Calculated properties

Crystal  Symmetry  System  Functional  Remark  Result  experiment
HfZr2N3  I4/mmm  (001) surface, 20.6 Å film  DFT (PBE)  -  electronic density of states near the Fermi level (within about 0.2 eV) 0.346 states/eV per atom  -
TaScO4  Cmmm  -  DFT (PBE)  -  a-axis length 6.699 angstrom; b 6.921 angstrom; c-axis lattice parameter 3.132 angstrom  -
K2MoO4  C2/m  -  PET-MAD-S 1.6 (machine-learned potential)  -  mean atomic volume 18.1 Å³/atom  volume = 18.21 Å³/atom (diffraction)
MnSn2  I4/mcm  (101) surface, 4.1 Å film  DFT-LDA  -  electronic density of states near the Fermi level (within about 0.2 eV) 0.664 states/eV per atom; spin polarization near the Fermi level -12.86 %; largest on-site spin moment 2.603 Bohr magnetons  -
IrNiSi2  Pmc21  -  DFT (PBE)  doubtful: the k-mesh, or the interpolation on it, may be too coarse  electronic density of states near the Fermi level (within about 0.2 eV) 0.339 states/eV per atom  -
PbSn2Cs3I9  P-3m1  -  BLYP+D3  -  mean atomic volume 49.7 Å³/atom  -
NiCoSi4  C2/m  -  DFT (PBEsol)  -  a-axis length 12.51 angstrom; b 3.770 angstrom; c-axis lattice parameter 6.535 angstrom; mass density 5.035 g/cm^3; average distance from each atom to its closest neighbor 2.293 angstrom; angle between the a and c axes of the conventional cell 100.1 °  -
TiZrHf2S8  -  2D sheet  DFT (PBE)  -  electron affinity (EA) 5.45 eV  -
GeSc2Se2Te2  Imm2  (010) surface, t_film = 8.6 Å  DFT-LDA  -  electron affinity (EA) 4.46 eV  -
LiAuI4  P21/c  sheet, 1 layer  PBEsol+D3  doubtful  conduction-band effective mass 1.68 m₀  -
InBr3  C2/m  sheet, 2 layers  PBEsol+D3  -  electron affinity (EA) 4.58 eV  -
HfNbO4  P4/mmm  -  PET-OMat-S (machine-learned potential)  -  mean atomic volume 10.8 Å³/atom  -
Ru2GeSi  P21  -  PBE0+D3(BJ)  doubtful: the step to a band edge, which was taken from another method's bands, may not hold here  calculated band gap E_g 1.23 eV  RuSi0.5Ge0.5 (alloy, P213): band gap = 0.2 eV (electrical transport)
HfSiC2  P3m1  -  HSE06@PBE  -  calculated largest energy gap near the Fermi level 1.586 eV; calculated gap between the highest occupied and lowest unoccupied levels 1.586 eV  -
CoThSi3  I4mm  aluminum incorporated on the silicon sublattice (5-fold site), 1 out of 15  DFT (PBEsol)  -  electronic density of states near the Fermi level (within about 0.4 eV) 0.402 states/eV per atom  -
Nb2C  -  thin film exposing the (10-10) face, ≈8 Å thick, Nb → Ta substitution at the outermost Nb sites  DFT (PBE)  -  work function Φ 3.68 eV  -
baddeleyite-type NbNO  P21/c  (010) surface, 7.5 Å film  SevenNet-0+D3(BJ) (machine-learned potential)  -  γ_surf 2.55 J m-2  -
Y2O3  R-3c  -  DFT (PBE)  -  a-axis length 5.792 angstrom; c-axis lattice parameter 15.15 angstrom; mass density 5.110 g/cm^3; average distance from each atom to its closest neighbor 2.240 angstrom; average distance from Y to its 6 nearest neighbors 2.300 angstrom  Y2O3 (bixbyite, Ia-3): density = 5.04 g/cm³
CdHgSeTe  R3m  neutral mercury-site vacancy, 28-atom simulation cell, with respect to the elemental phases  rVV10  doubtful: it includes the strain energy of another functional's geometry  E_f 1.79 eV  -
MoW2N3  Cm  vanadium incorporated on the molybdenum sublattice, 1 out of 6  DFT (PBE)  -  substitutional energy -2.03 eV  -
In3Ga3P2As4  C222  -  DFT (PBE)  -  a-axis length 5.870 angstrom; b 17.64 angstrom; c-axis lattice parameter 5.923 angstrom; mass density 4.956 g/cm^3; average distance from each atom to its closest neighbor 2.509 angstrom; average distance from Ga to its 4 nearest neighbors 2.485 angstrom  -
Si3Ge5  P-43m  arsenic incorporated on the silicon sublattice, 1 out of 12  DFT (PBE)  -  substitutional energy 0.51 eV  -
hcp Cu  -  (0001) surface, t_film = 4.1 Å  DFT (PBEsol)  -  average distance from each atom to its closest neighbor 2.505 angstrom; extent of the slab's atomic coordinates along the surface normal 2.038 angstrom; minimum distance between any two atoms 2.505 angstrom  -
Cu10HfSr  P6/mmm  neutral copper-site vacancy (site 1 of 3), 36-atom simulation cell, with respect to the elemental phases  DFT (PBEsol)  -  E_f 1.44 eV  -
1T-VTe2  -  2D sheet, 3-layer  PBE+D3(BJ)  -  electronic density of states near the Fermi level (within about 0.2 eV) 0.662 states/eV per atom; spin polarization near the Fermi level -4.24 %; largest on-site spin moment 0.708 Bohr magnetons  -
Ag6Ca6SbAsP4  P-6  -  DFT-LDA  -  formation energy per atom -0.83 eV per atom  -
ZrHf3CN3  R3m  (11-20) surface, t_film = 6.5 Å  PET-OMAD-S (machine-learned potential)  -  γ_surf 3.05 J m-2  -
SnPdTh  F-43m  (110) surface, t_film = 14.2 Å  DFT (PBEsol)  -  work function Φ 3.45 eV  -
Al4TeSeS2  -  2D sheet  DFT (PBE)  -  calculated band gap E_g 1.54 eV  -
Al5InN6  C2/m  -  LAK  -  mean atomic volume 9.1 Å³/atom  -
FeB-type HfSi  -  neutral hafnium-site vacancy, 32-atom cell, Hf-rich growth conditions  r2SCAN meta-GGA  -  E_f 3.67 eV  -
LN-type SnZnO3  -  -  r2SCAN meta-GGA  -  formation energy per atom -1.81 eV per atom  -